Calculations on rhombohedral Li₂AgBiBr₆ (R3, rhombohedral) (on the lattice of Li2AgBiCl6) with DFT-HSE06 yield a theoretical band gap of 3.56 eV.
With B3PW91, we obtain for tetragonal MgCu₂HfTe₄ (I4̄2m, tetragonal) a theoretical band gap of 2.13 eV.
With HISS, we obtain for orthorhombic ordered Cs₀.₅Rb₀.₅HPo (Amm2, orthorhombic) a theoretical band gap of 0.00 eV.
Calculations on trigonal In₂Al₂AsN₃ (P3m1, trigonal) with DFT (LDA) yield a theoretical band gap of 0.00 eV.
With DD-RSH-CAM, we obtain for orthorhombic Li₂GeSe₃ (Imm2, orthorhombic) (+1% biaxial strain in the (001) plane) a theoretical band gap of 2.15 eV.
With HISS, we obtain for tetragonal Ta₂Nb₂Fe (I4/mmm, tetragonal) a theoretical band gap of 0.00 eV.
With SCAN, we obtain for monoclinic HfTiWSi₆ (P2, monoclinic) a theoretical band gap of 0.00 eV.
With DFT-HSE06, we obtain for monoclinic HfNbMo₂ (Pm, monoclinic) (on the lattice of TiNbMo2) a theoretical band gap of 0.00 eV.
With DFT-HSE06, we obtain for Mg2OS (Pmmn) a theoretical band gap of 4.36 eV.
With evGW@r2SCAN, we obtain for Ag2ZnSiS2TeSe (P1) a theoretical band gap of 1.83 eV.
With DFT-HSE06, we obtain for Co3Ga2Ge (Cmmm) (+2.4% shear strain between [100] and [001]) a theoretical band gap of 0.00 eV.
With DFT-HSE06, we obtain for trigonal Mg₂Y₂LuIn (P3̄m1, trigonal) (+0.75% biaxial strain in the (0001) plane) a theoretical band gap of 0.00 eV.
With HISS, we obtain for tetragonal ordered Sr₀.₅Ca₀.₅La₂InN (I4/mmm, tetragonal) a theoretical band gap of 0.00 eV.
Calculations on orthorhombic Ta₃AlC (Cmcm, orthorhombic) with HSE03 yield a theoretical band gap of 0.00 eV.
Calculations on monoclinic Na₂TiCrS₄ (P2/m, monoclinic) (on the lattice of Na2TiCrSe4) with DFT-HSE06 yield a theoretical band gap of 1.25 eV.
Calculations on cubic ScCo₂In (Fm3̄m, cubic) with WC yield a theoretical band gap of 0.00 eV.
With DFT-PBEsol, we obtain for CaLaTi2O6 (R32) a theoretical band gap of 0.00 eV.
Calculations on η-Ti₃N₂ (at 5 GPa) with DFT (LDA) yield a theoretical band gap of 0.00 eV.
Calculations on rhombohedral ordered Cs₀.₅K₀.₅Ga₀.₅In₀.₅Cl₃ (R3, rhombohedral) with DFT (LDA) yield a theoretical band gap of 1.66 eV.
Calculations on CoZn3 (I4/mmm) (on the lattice of CoPt3) with DFT-HSE06 yield a theoretical band gap of 0.00 eV.
Calculations on rhombohedral ordered In₀.₆Ga₀.₄As₀.₂Sb₀.₈ (R3m, rhombohedral) (-2.25% uniaxial strain along [0001], other dimensions held) with DFT-HSE06 yield a theoretical band gap of 0.27 eV.
With DFT-r2SCAN, we obtain for tetragonal Cu₂S a theoretical band gap of 0.89 eV. Experimentally, Cu2S (chalcocite, orthorhombic) has a band gap of 1.2 eV (direct).
With SCAN, we obtain for CsCl-type CsI (Pm3̄m, cubic) (at 2 GPa) a theoretical band gap of 4.46 eV. As measured, CsI (Pm-3m) at ambient pressure has a band gap of 6.2 eV.
Calculations on monoclinic SrCa₂PbTeSe₃ (Pm, monoclinic) with r2SCAN-L yield a theoretical band gap of 2.45 eV.
With DFT-HSE06, we obtain for SrCuSn (P63/mmc) (on the lattice of SrCuGe) a theoretical band gap of 0.00 eV.
Calculations on rhombohedral ordered NaBr₀.₅I₀.₅ (R3̄m, rhombohedral) with AM05 yield a theoretical band gap of 3.32 eV.
Calculations on orthorhombic Bi₂WO₆ (Aea2, orthorhombic) (at 8 GPa) with DFT-HSE06 yield a theoretical band gap of 2.77 eV.
Calculations on monoclinic ordered In₀.₇₅Al₀.₂₅Sb₀.₇₅As₀.₂₅ (Cm, monoclinic) (-0.5% uniaxial strain along [100]) with DFT-r2SCAN yield a theoretical band gap of 0.41 eV.
With DFT-PBEsol, we obtain for tetragonal ordered Nb₀.₅Ta₀.₅C (P4mm, tetragonal) a theoretical band gap of 0.00 eV.
With DFT-HSE06, we obtain for tetragonal Nb₃Al₂ (P4/mbm, tetragonal) a theoretical band gap of 0.00 eV.
Calculations on rhombohedral YAlO₃ (R3̄, rhombohedral) with DFT-HSE06 yield a theoretical band gap of 6.48 eV.
Calculations on rhombohedral MgIn₂HfO₆ (R3, rhombohedral) with HSEsol yield a theoretical band gap of 4.13 eV.